| Crystal | Symmetry | Case | Method | Remark | Calculated E$_{g}$ [eV] | expt. |
|---|---|---|---|---|---|---|
| Sc$_{2}$AuNaO$_{4}$ | P$\bar{3}$m1, trigonal | - | HSE06 | - | 3.2 | - |
| VHfF$_{6}$ | Fm$\bar{3}$m, cubic | - | HSE06 | - | 4.0 | - |
| orthorhombic Sr$_{2}$Si | - | - | HSE06 | - | 0.8 | - |
| Ca2PaN2 | P-3m1 | - | vdW-DF-cx | - | 0.0 | - |
| Tl2Cu2ZrS4 | P42/mcm | - | HSE06 | - | 2.0 | - |
| AlB$_{3}$O$_{6}$ | P$\bar{1}$, triclinic | - | HSE06 | - | 7.0 | - |
| KH | Fm$\bar{3}$m, cubic | - | HSE06 | - | 4.5 | - |
| Al$_{4}$RhY | Cmcm, orthorhombic | - | PBE | - | 0.0 | - |
| WLu$_{2}$O$_{6}$ | P2/c, monoclinic | - | HSE06 | - | 4.8 | - |
| Ba$_{2}$KBr$_{5}$ | I4/mcm, tetragonal | - | r²SCAN+rVV10 | - | 4.5 | - |
| Be$_{4}$NiFe$_{2}$Si$_{2}$ | I4/mmm, tetragonal | - | r2SCAN | - | 0.0 | - |
| FeWCeB$_{6}$ | Imm2, orthorhombic | non-spin-polarized | r2SCAN | - | 0.0 | - |
| HBO$_{2}$ | R3, rhombohedral | - | r2SCAN | - | 7.4 | - |
| TaBaLiS$_{4}$ | I$\bar{4}$, tetragonal | - | HSE06 | - | 3.1 | - |
| BaSeF | C2/m, monoclinic | - | HSE06 | - | 2.9 | - |
| Al$_{2}$AgNaSe$_{4}$ | I$\bar{4}$, tetragonal | - | HSE06 | - | 2.8 | - |
| RbFeO$_{5}$S | P2$_{1}$, monoclinic | - | HSE06 | - | 4.3 | - |
| MnLiSb | P4/nmm, tetragonal | - | r²SCAN+rVV10 | - | 0.0 | - |
| Ca2CoGaO5 | C2 | - | r2SCAN | - | 0.3 | - |
| NpRb$_{2}$F$_{6}$ | Cmcm, orthorhombic | - | r2SCAN | - | 1.6 | - |
| AuFeNa$_{2}$As$_{2}$ | P$\bar{4}$m2, tetragonal | - | r2SCAN | - | 0.2 | - |
| TiPbO$_{3}$ | R$\bar{3}$, rhombohedral | - | r²SCANh | - | 3.1 | - |
| Be$_{5}$ZnN$_{4}$ | P3m1, trigonal | - | HSE06 | - | 3.8 | - |
| InCuRb$_{2}$Cl$_{6}$ | Fmm2, orthorhombic | - | HSE06 | - | 2.8 | - |
| Ba3SrTa2O9 | P-3m1 | - | GW (G0W0 from r²SCAN) | - | 5.5 | - |
| PtK$_{35}$F$_{39}$ | P4/m, tetragonal | non-spin-polarized | r²SCAN+rVV10 | - | 3.1 | - |
| half-Heusler HfRhSb | F-43m | - | HSE06 | - | 1.5 | - |
| V$_{2}$YLaO$_{8}$ | I$\bar{4}$m2, tetragonal | - | DD-r²SCANH with spin-orbit coupling | - | 5.6 | - |
| wolframite InTaO4 | P2/c | - | GW (G0W0 from r²SCAN) | - | 5.7 | - |
| CsCl-type RuSi | - | - | PBE | - | 0.0 | RuSi (P213): band gap = 0.26 eV (electrical transport) |
| ErLiSe$_{2}$ | R$\bar{3}$m, rhombohedral | - | r²SCAN+rVV10 | 4f levels left out | 1.9 | - |
| Be$_{2}$Eu$_{2}$AsP | P$\bar{6}$m2, hexagonal | - | r2SCAN | - | 0.0 | - |